DFT results

Formula  Space group  System  expt.  Method  Remark  Result
YSi3  Cmcm  -  -  AM05  -  density of states within about 0.4 eV of the Fermi level 0.347 states/eV per atom
Hf<sub>6</sub>PtPd  Pm-3  -  -  r2SCAN  -  energy of formation -0.41 eV per atom
Hf<sub>2</sub>V<sub>4</sub>AsP  Amm2  1 + 1 superlattice  -  PBEsol  -  density of states within about 0.4 eV of the Fermi level 0.605 states/eV per atom
La2FeIrPd2Sb4  P21/m  2 + 2 superlattice  -  MACE-MPA-0 (machine-learned potential)  -  shear modulus (Hill average) 20.38 GPa; Young's modulus (Hill average) 57.16 GPa; Poisson's ratio (Hill average) 0.403; longitudinal speed of sound in a polycrystal 3.681 km/s; transverse speed of sound in a polycrystal 1.487 km/s; elastic Debye temperature 178.7 K
Mn<sub>4</sub>Fe<sub>2</sub>Pb<sub>3</sub>Ge<sub>3</sub>  Pmmm  1 + 1 superlattice  -  PBEsol+DMFT  -  largest lasting moment of a d shell in the paramagnet 2.209 μB; largest instantaneous moment of a d shell 2.767 μB
TaTiCo<sub>2</sub>  Pmmm  3 + 3 superlattice  -  PBEsol  doubtful  volume 13.3 Å³ per atom
IrGe  P6<sub>3</sub>/mmc  -  IrGe (Pnma): volume = 15.37 Å³/atom (diffraction)  r2SCAN  -  volume 16.2 Å³ per atom
Ti<sub>2</sub>TaNbC<sub>3</sub>  Cm  1 + 1 superlattice  -  LDA  -  density of states within about 0.4 eV of the Fermi level 0.389 states/eV per atom
PdPtZn<sub>2</sub>O<sub>4</sub>  R-3m  1 + 1 superlattice  -  PBEsol  -  density of states within about 0.4 eV of the Fermi level 0.612 states/eV per atom
Ba<sub>2</sub>CPNI<sub>2</sub>  Cm  -  -  PBEsol  doubtful  hole mass (harmonic mean over directions) 1.404 m_e
B<sub>4</sub>SbAsP<sub>2</sub>  Pm  1 + 1 superlattice  -  r2SCAN  -  mean electron mass 0.29 electron masses
HfZr2AlN  Cmcm  -  -  PET-OMat-S (machine-learned potential)  -  energy of formation -1.00 eV per atom
fergusonite lutetium niobate  C2/c  -  -  r2SCAN  -  hole mass (harmonic mean over directions) 1.833 m_e
RhIn<sub>2</sub>  P4/mmm  -  -  r2SCAN  -  density of states within about 0.4 eV of the Fermi level 0.462 states/eV per atom
CaLaTeSe  P4/mmm  1 + 1 superlattice  -  r2SCAN  -  density of states within about 0.4 eV of the Fermi level 0.386 states/eV per atom
Cr3N  P6322  -  -  mBEEF  -  density of states within about 0.4 eV of the Fermi level 0.951 states/eV per atom
LaFe<sub>2</sub>Sn<sub>2</sub>  I4/mmm  -  -  r2SCAN  -  volume 22.1 Å³ per atom
Ag<sub>2</sub>AlGaO<sub>4</sub>  R-3m  1 + 1 superlattice  -  PBEsol  -  bulk modulus 163 GPa
TiSeS  R3m  2 + 2 superlattice  -  HSE06  -  theoretical band gap 0.00 eV
SrCuP  P-6m2  -  -  PET-OMat-S (machine-learned potential)  -  energy of formation -0.81 eV per atom
Co<sub>2</sub>HfSi<sub>2</sub>  I4/mmm  -  -  r2SCAN  -  energy of formation -0.71 eV per atom
CsMnBr<sub>3</sub> (cesium manganese bromide)  P6<sub>3</sub>/mmc  -  ordered moment = 3.3 μB (for Mn, extrapolated to 0 K, by neutron scattering)  r2SCAN+rVV10  not the ground state  largest spin moment on one atom 4.586 μB
AgPtB  P-3m1  4 + 4 superlattice  -  r2SCAN  -  energy of formation 0.30 eV per atom
SnPbSb<sub>2</sub>O<sub>4</sub>ICl  Amm2  1 + 1 superlattice  -  MS2  -  volume 20.1 Å³ per atom